DFT results

With DFT (PBE), we obtain for aluminum tantalate (AlTaO₄) (C2/m, monoclinic) a theoretical direct gap Eg^dir of 4.44 eV. With HSE06 hybrid DFT, we obtain for RaSrHf₂O₆ (Imm2, orthorhombic) a theoretical direct gap Eg^dir of 5.49 eV. Calculations on RuIrAs₃S (P1̄, triclinic) with HSE06 hybrid DFT yield a theoretical direct gap Eg^dir of 0.99 eV. Calculations on potassium plumbite (K₂PbO₂) (Cm, monoclinic) with HSE06+D3 yield a theoretical direct gap Eg^dir of 3.49 eV and a crystal density of 5.02 g/cm³. Calculations on NaVMoCl₆ (P312, trigonal) with r²SCAN+U+rVV10 yield a theoretical direct gap Eg^dir of 2.68 eV. With HSE06 hybrid DFT, we obtain for Cs₂AuAs (P3₁21, trigonal) a theoretical direct gap Eg^dir of 1.44 eV. Calculations on scandium sesquichloride (Sc₂Cl₃) (C2/m, monoclinic) (NM calculation) with HSEsol yield a theoretical direct gap Eg^dir of 1.22 eV and a crystal density of 2.83 g/cm³. Calculations on Ra₃BiO₃Br₃ (Pnma, orthorhombic) with HSE06 hybrid DFT yield a theoretical direct gap Eg^dir of 4.86 eV. Calculations on BiCdO₂I (Amm2, orthorhombic) with HSE06 hybrid DFT yield a theoretical direct gap Eg^dir of 2.81 eV. Measurements on BiCdO2I (alloy, I4/mmm) find a band gap of 2.52 eV (nanostructure, optical absorption edge). Calculations on Ca₃MnSnTe₂ (P4/nmm, tetragonal) with r2SCAN meta-GGA yield a theoretical direct gap Eg^dir of 0.26 eV. With HSE06 hybrid DFT, we obtain for cesium hexafluorobismuthate (CsBiF₆) (R3̄, rhombohedral) a theoretical direct gap Eg^dir of 5.53 eV. Calculations on AcICl3 (P-1) with HSE06 hybrid DFT yield a theoretical direct gap Eg^dir of 2.90 eV. With r²SCAN0, we obtain for BeCO3 (Pma2) a theoretical direct gap Eg^dir of 9.36 eV, a crystal density of 2.28 g/cm³ and a ΔE vs. competing phases of 7 meV per atom. With HSE06+D3, we obtain for TlLuO2 (R-3m) a theoretical direct gap Eg^dir of 2.60 eV, a theoretical band-gap energy (incl. SOC) of 2.37 eV, a crystal density of 10.61 g/cm³ and a ΔE vs. competing phases of 46 meV per atom. With r2SCAN meta-GGA, we obtain for ThZr₂O₆ (P3̄1m, trigonal) a theoretical direct gap Eg^dir of 4.74 eV. With HSE06 hybrid DFT, we obtain for palladium(II) chloride (PdCl₂) (C2/m, monoclinic) a theoretical direct gap Eg^dir of 2.60 eV. With HSE06 hybrid DFT, we obtain for BaYbHf2O6 (Pmc21) a theoretical direct gap Eg^dir of 2.38 eV, a crystal density of 9.16 g/cm³ and a ΔE vs. competing phases of 35 meV per atom. With HSE06 hybrid DFT, we obtain for TaOIBr (C2/m, monoclinic) a theoretical direct gap Eg^dir of 2.10 eV. Calculations on LuAgOSe (Pmn2₁, orthorhombic) with HSE06 hybrid DFT yield a theoretical direct gap Eg^dir of 2.06 eV. Calculations on SbAsSe3 (R3m) with r²SCAN+rVV10 yield a theoretical direct gap Eg^dir of 0.53 eV. With r2SCAN meta-GGA, we obtain for LaBe3As3 (P-31m) a theoretical direct gap Eg^dir of 1.06 eV. With HSE06 hybrid DFT, we obtain for RbNb(AsO4)2 (C2/m) a theoretical direct gap Eg^dir of 4.14 eV. Calculations on Ag2CuMnO4 (P2/m) with r²SCAN+U yield a theoretical direct gap Eg^dir of 0.70 eV. With HSE06 hybrid DFT, we obtain for CdZn(OH)4 (Cc) a theoretical direct gap Eg^dir of 3.87 eV. Calculations on LiBa₂B₅O₁₀ (P2₁/m, monoclinic) with r2SCAN meta-GGA yield a theoretical direct gap Eg^dir of 5.79 eV. With HSE06 hybrid DFT, we obtain for Ba2SrWO6 (P21/c) a theoretical direct gap Eg^dir of 4.48 eV. Calculations on RbLaSe₂ (R3̄m, rhombohedral) with HSE06 hybrid DFT yield a theoretical direct gap Eg^dir of 3.43 eV, a crystal density of 4.63 g/cm³ and a ΔE vs. competing phases of -147 meV per atom. Calculations on Dy₂SeS₂ (P3̄m1, trigonal) with r2SCAN meta-GGA (remark: 4f levels left out) yield a theoretical direct gap Eg^dir of 2.54 eV. With r2SCAN meta-GGA, we obtain for LaGdCuO4 (Cmcm) a theoretical direct gap Eg^dir of 0.85 eV. As measured, LaGdCuO4 (I4/mmm) has an optical gap of 1.8 eV (single crystal, in the basal plane, 290 K, charge-transfer exciton absorption peak energy, reflectivity). Calculations on Na₃LaBi₂ (I4̄2d, tetragonal) with HSE06 hybrid DFT yield a theoretical direct gap Eg^dir of 1.86 eV. With HSE06 hybrid DFT, we obtain for cadmium telluromolybdate (CdMoTeO₆) (P4̄2₁m, tetragonal) a theoretical direct gap Eg^dir of 4.47 eV and a theoretical band-gap energy (incl. SOC) of 4.35 eV. In experiments on it, the band gap is 3.59 eV (tetragonal). Calculations on monoclinic BaCO3 (P21/m) with HSE06 hybrid DFT yield a theoretical direct gap Eg^dir of 6.41 eV.